Q: What does HSE03 give for an isolated sheet of InTaS2Se2?
A: The calculated band gap is 0.81 eV.

Q: What does HSE06@PBE give for 14H-carborundum?
A: The calculated band gap is 2.75 eV.
Experimentally, SiC (phase not stated) has a band gap of 3.26 eV.

Q: What does HSE06@PBE give for the indium aluminum oxide InAlO3 [Imma] (-1% (010) biaxial strain)?
A: The calculated band gap is 3.28 eV.

Q: What does LDA give for Al2PAs [P3m1]?
A: The calculated band gap is 1.19 eV.

Q: What does PBEsol give for the tantalum niobium oxide TaNbO4 [Pmmm] (pressure: 6 GPa)?
A: The calculated band gap is 0.00 eV.

Task: estimate the GW (G₀W₀@PBE) result for WSSe [R3m].
Answer: calculated band gap 1.23 eV
Experimentally, WSSe (R3m) has an optical gap of 1.84 eV (film, 1 layer, photoluminescence band centre).

Q: What does GW (G₀W₀@PBE) give for cubic SrZrO3 [Pm-3m]?
A: The calculated band gap is 4.95 eV.

Q: What does revPBE give for B1 lead sulphide?
A: The calculated band gap is 0.51 eV.
Experiment gives it a band gap of 0.41 eV (bulk).